Computed values

Task: estimate the PBE result for InCo3BiS2 (R-3m) (-1.5% biaxial strain in the (0001) plane).
Answer: density of states within about 0.2 eV of the Fermi level 0.381 states/eV per atom, spin polarisation near the Fermi level 53.22 % and largest spin moment on one atom 0.332 μB

Q: What does revTPSS give for TiCo (R$\bar{3}$m, #166)?
A: The density of states within about 0.2 eV of the Fermi level is 0.998 states/eV per atom and the mean Fermi velocity is 3.792 10⁵ m/s.

Q: What does WC+SOC give for Te (Pm-3m) (-1% uniaxial strain along [110])?
A: The density of states within about 0.2 eV of the Fermi level is 0.579 states/eV per atom and the mean Fermi velocity is 14.19 10⁵ m/s.

Task: estimate the PBEsol result for HfSnS$_4$ (Cmmm, #65) (biaxially strained by -0.8% in the (001) plane).
Answer: density of states within about 0.2 eV of the Fermi level 0.082 states/eV per atom, energy relative to the unstrained cell 1.232 meV/atom and mean in-plane stress, positive in tension -1.035 GPa

Task: estimate the revPBE result for AgInSe$_2$ (P3m1, #156).
Answer: density of states within about 0.2 eV of the Fermi level 0.176 states/eV per atom

Task: estimate the PBEsol result for MgZn$_2$ (C2/c, #15).
Answer: density of states within about 0.2 eV of the Fermi level 0.256 states/eV per atom

Task: estimate the PBEsol result for HfZr (P$\bar{6}$m2, #187) (biaxially strained by -1.5% in the (0001) plane).
Answer: density of states within about 0.2 eV of the Fermi level 0.921 states/eV per atom and mean in-plane stress, positive in tension -2.768 GPa

Task: estimate the PBE result for CsCl-type RuAl (using the RuSi cell parameters).
Answer: density of states within about 0.2 eV of the Fermi level 0.738 states/eV per atom, mean Fermi velocity 5.900 10⁵ m/s, shear modulus (Hill average) 132.2 GPa, Young's modulus (Hill average) 341.3 GPa, elastic constant C11 409.3 GPa and elastic constant C12 203.8 GPa
When unstrained RuAl (Pm-3m) is measured, the shear modulus is 106 GPa (polycrystal, experimental column of Table 8) and the Young's modulus is 267 GPa.